{"compound": "alpha-Sn", "space_group": "Fd3̄m, cubic", "system": "at 0.5 GPa", "method": "GFN1-xTB (tight binding)", "volume per atom [Å3/atom]": 34, "measured": "Sn (Fd-3m) at ambient pressure: volume 34.19 Å³/atom (diffraction)"}